Y2CoRu3P4 (C222), +2% biaxial strain in the (001) plane, other dimensions held by r2SCAN+SOC → calculated band gap 0.00 eV
rhombohedral Ca<sub>2</sub>LaNbO<sub>6</sub> (R3), (0001) biaxial strain, ε = +2% by r2SCANh → calculated band gap 5.03 eV
cubic Ti<sub>6</sub>ZnSn (Pm-3), keeping the Ti<sub>6</sub>ZnGa lattice by BEEF-vdW → calculated band gap 0.00 eV
orthorhombic GaAl<sub>3</sub>N<sub>2</sub>As<sub>2</sub> (Cmm2) by MN15-L → calculated band gap 0.00 eV
rhombohedral BaSr<sub>2</sub>In<sub>4</sub>O<sub>9</sub> (R32) by HSE06 hybrid DFT → calculated band gap 3.00 eV
ZrCoAs (F-43m), -2.4% biaxial strain in the (001) plane by DFT-LDA → calculated band gap 1.23 eV
tetragonal FeSi<sub>2</sub>, (001) biaxial strain, ε = -2.4% by r2SCAN meta-GGA → calculated band gap 0.00 eV; vs experiment: FeSi2 (β, Cmce): band gap = 0.83 eV (single crystal, indirect, p-type, extrapolated to 0 K, exciton binding energy of 12.6 meV assumed, optical absorption)
Cd2AsI (I-42d), at 1 GPa by CAM-B3LYP → calculated band gap 3.85 eV
rhombohedral Rb<sub>2</sub>K<sub>2</sub>BeAsP (R3m), [11-20] axis strained by -3%, remaining dimensions unchanged by r2SCAN meta-GGA → calculated band gap 1.27 eV
tetragonal Hf<sub>2</sub>PdIn (P4/mmm) by HISS → calculated band gap 0.00 eV
hexagonal LiO (P-6m2), at a pressure of 8 GPa by DFT (PBEsol) → calculated band gap 1.62 eV; vs experiment: LiO (P63/mmc) at ambient pressure: optical gap = 3.0 eV (powder, 295 K, UV/Vis diffuse reflectance)
tetragonal scheelite BiVO<sub>4</sub>, ε_[001] = +1%, uniaxial by HSE06 hybrid DFT → calculated band gap 3.32 eV
tetragonal CaAg<sub>2</sub>SiTe<sub>4</sub> (I-42m) by HSE06 hybrid DFT → calculated band gap 1.92 eV
orthorhombic Fr<sub>2</sub>CuAgO<sub>4</sub> (Amm2) by r2SCAN meta-GGA → calculated band gap 1.37 eV
hexagonal WC by HSE12+SOC → calculated band gap 0.00 eV; vs experiment: band gap = 0 eV (a metal, no gap)
rhombohedral Cd<sub>4</sub>MgS<sub>4</sub>Se (R3m), under biaxial strain of +2.4% in the (11-20) plane, other dimensions fixed by PBEsol+D3 → calculated band gap 0.83 eV
cubic HfTi<sub>3</sub>CN<sub>3</sub> (Pm-3m), keeping the HfZr<sub>3</sub>CN<sub>3</sub> lattice by PBEsol+DMFT → calculated band gap 0.00 eV
orthorhombic HgZn<sub>3</sub>Te<sub>4</sub> (Pmm2) by GLLB-SC → calculated band gap 1.04 eV
triclinic ScTeSe (P1) by HSE03 → calculated band gap 0.00 eV
trigonal Y<sub>2</sub>CN<sub>2</sub>O<sub>2</sub> (P-3m1), (0001) biaxial strain, ε = +1.5% by DFT-LDA → calculated band gap 3.59 eV
3R β-CuCNS by BLYP → calculated band gap 2.38 eV; vs experiment: band gap = 3.6 eV (beta, hexagonal (rhombohedral), powder, UV-visible absorption)
tetragonal Cs<sub>5</sub>AgCl<sub>4</sub> (I4/mmm) by evGW0@r2SCAN → calculated band gap 3.62 eV
AlSiP (R3m), +2.25% biaxial strain in the (11-20) plane, other dimensions held by AK13 → calculated band gap 2.12 eV
rhombohedral VNbWP<sub>3</sub> (R3) by DFT (PBEsol) → calculated band gap 0.00 eV
orthorhombic Hf<sub>3</sub>PbO<sub>8</sub> (Immm), (001) biaxial strain, ε = -1% by GLLB-SC → calculated band gap 3.61 eV
orthorhombic Cu<sub>2</sub>CdGeS<sub>2</sub>Te<sub>2</sub> (Fmm2) by GW (G0W0@HSE06) → calculated band gap 0.77 eV
hexagonal La<sub>3</sub>PdAl<sub>3</sub>Si<sub>2</sub> (P-62m) by LAK → calculated band gap 0.00 eV
wurtzite ZnTe, shear strain of +1.2% between the [11-20] and [0001] directions by MS0 → calculated band gap 1.52 eV; vs experiment: ZnTe (P63mc): band gap = 2.3 eV (nanostructure, micro-photoluminescence of single nanowires at room temperature)
CoNiGeSi (Pmn21) by DFT (PBEsol) → calculated band gap 0.00 eV
rhombohedral Sr<sub>3</sub>W<sub>2</sub>O<sub>9</sub> (R-3m) by HSE06 hybrid DFT → calculated band gap 4.06 eV
orthorhombic Ta<sub>2</sub>ZnAl (Amm2), (001) biaxial strain, ε = +1% by rev-vdW-DF2 → calculated band gap 0.00 eV
orthorhombic BeCdSSe (Pmm2) by RS-DDH → calculated band gap 2.61 eV